KEuSiS4 (P21), on the r2SCAN structure
functional: TASK
calculated bandgap energy: 0.00 eV
experiment: band gap = 1.72 eV

α-GaN
functional: OFR2
remark: without LO-TO splitting
highest-frequency Γ mode without LO–TO splitting: 677 cm⁻¹
experiment: highest zone-centre phonon = 692 cm⁻¹ (300 K, inelastic x-ray scattering)

Ca2AlTaO6 (P21/c)
functional: BLYP
ε_s: 26.1
experiment: Ca(Al0.5Ta0.5)O3 (alloy, perovskite, P21/c): static permittivity = 20 (ceramic, microwave frequency)

Sc2ZnS4 thiospinel
functional: PBEsol
calculated bandgap energy: 0.39 eV
experiment: band gap = 2.1 eV (spinel)

W2BiErO9 (Pnma, #62), geometry optimized with r2SCAN
functional: TASK
remark: 4f levels left out
calculated minimum vertical gap between the valence and conduction bands: 3.94 eV

HgYCsSe3 (Cmcm, #63)
functional: r2SCAN
length of lattice vector a: 4.271 Å
lattice parameter b: 16.156 Å
c lattice constant: 11.129 Å
experiment: a = 4.223, b = 15.839, c = 10.997 Å (153 K, diffraction, on the paper's own axes)

Heusler MnFe2Si
functional: rev-vdW-DF2
m_spin(Fe): 0.52 μ_B
m_spin(Mn): 2.45 μ_B
experiment: ordered moment = 2.3 μB (L2_1 full Heusler, for Mn, neutron diffraction)

Rh3Sc (Pm-3m, #221)
functional: PBE
atomic volume: 15.1 Å^3/atom
experiment: volume = 14.81 Å³/atom (diffraction)